Simulation summary

## AlF3 in Pm-3m, +2% biaxial strain in the (001) plane, other dimensions held
WC results
remark: doubtful
direction-averaged hole mass mh (harmonic mean): 2.381 m_e

## RuCo2Cu in C2/m
LDA results
remark: not the ground state
magnetic moment per atom: 0.37 μ_B/atom

## NaNO2 in Imm2
MACE-MPA-0+D3(BJ) (machine-learned potential) results
cell volume per atom: 13.3 Å3/atom
experimental value: volume = 13.00 Å³/atom (30 K, diffraction)

## orthorhombic ordered GaP0.5As0.5 in Pmc2_1, +3.6% strain applied along the [010] axis
HSE06@PBE results
calculated band gap: 1.22 eV
experimental value: unstrained GaP0.5As0.5 (alloy, F-43m): band gap = 2.05 eV

## cubic TaZn2 in Fd-3m
WC results
calculated band gap: 0.00 eV

## tetragonal FeCoPt2 in I-4m2, lattice fixed to that of FeCoNi2
GGA-PBE results
density of states N(E) averaged over approximately EF ± 0.2 eV: 1.095 states/eV per atom
⟨vF⟩: 2.770 10⁵ m/s
spin polarization P close to the Fermi level: 3.95 %
highest spin moment of any atom: 2.389 μ_B
direction-averaged Drude plasma frequency: 5.793 eV
in-plane Drude plasma frequency: 5.755 eV

## VMoN2 in P-3m1
r²SCAN results
cell volume per atom: 9.3 Å3/atom

## monoclinic ordered Sc0.625Al0.375N in Pm
GGA-PBE results
remark: doubtful
electron effective mass m*: 0.31 m_e

## orthorhombic La4N2Se3 in Pnnm
SevenNet-l3i5 (machine-learned potential) results
enthalpy of formation: -1.89 eV atom⁻¹

## tetragonal ZrO2, at p = 7.5 GPa
GGA-PBE results
remark: doubtful
direction-averaged hole mass mh (harmonic mean): 1.546 m_e

## ReMoSSe3 in P3m1
LDA (VWN) results
calculated band gap: 0.00 eV

## tetragonal MnFeNi6 in P4/mmm, +1.2% biaxial strain parallel to (001)
GGA-PBE results
cell volume per atom: 11.4 Å3/atom